Calculated properties

marcasite FeTe2 (space group Pnnm) by PBE0 -> magnetization M 0.00 μB per atom
lanthanum rhodium oxide (LaRhO3) (space group Pnma), on the r2SCAN structure by PBEsol with its own U and V -> calculated electronic band gap 2.27 eV [lab value: band gap 1.35 eV]
cubic zinc monoselenide by GGA-PBE -> lattice constant a 5.735 angstrom [lab value: a = 5.67 Å (298 K)]
Ruddlesden-Popper distrontium titanate (space group I4/mmm) by PBE0 (remark: without LO-TO splitting) -> ω_max(Γ) 577 cm⁻¹ [lab value: highest zone-centre phonon 578 cm⁻¹ (powder, Raman)]
antifluorite dipotassium selenide (space group Fm-3m), on the r2SCAN+rVV10 structure by mBJ -> calculated direct band gap 4.47 eV
cadmium dichloride (CdCl2) (space group R-3m) by r²SCAN -> heat of formation -1.37 eV/atom [lab value: formation enthalpy -389 kJ/mol, or -1.344 eV/atom (298 K)]
V2Ta Laves phase (space group Fd-3m) by vdW-DF3-opt2 -> atomic volume 14.8 A^3/atom [lab value: volume 15.29 Å³/atom (diffraction)]
molybdenum boron carbide (Mo2BC) (space group Cmcm) by SCAN -> bulk modulus B 339 GPa